Calculated properties

ZrCuSiAs-type MnLaAsO, temperature: 300 by r²SCAN (remark: without scattering by spins) => κ<sub>L</sub> along the highest-κ direction at 300 K (r2SCAN, BTE) 13.54 W/m·K, isotopically pure average lattice thermal conductivity at 300 K (r2SCAN, BTE) 10.67 W/m·K, κ<sub>L</sub> along a at 300 K (BTE, r2SCAN) 13.54 W/m·K, lattice thermal cond. κ<sub>latt</sub> ∥ b (T = 300 K, r2SCAN, Boltzmann eq.) 13.54 W/m·K, lattice thermal conductivity κ<sub>L</sub> in the c direction at 300 K from the phonon BTE with the r2SCAN functional 4.92 W/m·K
CaGa2Te2S2 (R-3m) by G0W0@r2SCAN (with r2SCAN's spin-orbit coupling added) => computed E<sub>g</sub>^dir (G0W0+SOC) 2.59 eV, computed G₀W₀+SOC gap difference E<sub>g</sub>(direct) − E<sub>g</sub>(fundamental) 0.18 eV
AlLiSi<sub>3</sub>C<sub>4</sub> (Pmn2<sub>1</sub>), carriers: holes by PBEsol, with the gap widened to HSE06's => high-frequency dielectric constant with the band gap corrected to the HSE06 value 6.6, static relative permittivity ε<sub>r</sub> with the bandgap opened to match HSE06 11.4
KBa<sub>2</sub>CrO<sub>8</sub>P (R3m) by HSE06 => ΔE<sub>f</sub> -2.5 eV atom⁻¹
PdCdO<sub>3</sub> (R-3) by HSE06 => computed minimum direct band gap 2.67 eV
AuRa<sub>2</sub>As (Fm-3m) by HSE06 => computed minimum direct band gap 1.20 eV
ordered Ga<sub>0.5</sub>Al<sub>1.5</sub>O<sub>3</sub> (Cm) by HSE06 => computed electronic band gap 5.9 eV; vs expt.: Ga0.5Al1.5O3 (alloy, R-3c): band gap 7.88 eV (film, XPS energy-loss onset)
CuAgBaSiTe<sub>4</sub> (I-4) by r²SCAN => ΔE<sub>f</sub> -0.6 eV atom⁻¹
BeIr (Pm-3m) by r²SCAN => density ρ 15.48 g/cm3, E<sub>compound</sub> − E<sub>competing</sub> phases -121 meV per atom, atomisation energy per atom 6.04 eV atom⁻¹, DOS at E<sub>F</sub> 0.57 per eV per atom
GaLi<sub>2</sub>Na (Fm-3m) by r²SCAN => width of the energy window where the principal components of Re ε differ in sign 0.00 eV, chroma 36, CIE L* 74, color coordinate a* 35, color coordinate b* 7, minimum principal-axis plasma energy ħω_p,min 5.92 eV
TiSc<sub>4</sub>N<sub>5</sub> (I4/m) by r²SCAN => shear modulus G 179 GPa, modulus of elasticity in tension 426 GPa
Cu2AlGe2Si2BAs8 (P-4) by HSE06 => computed electronic band gap 0.7 eV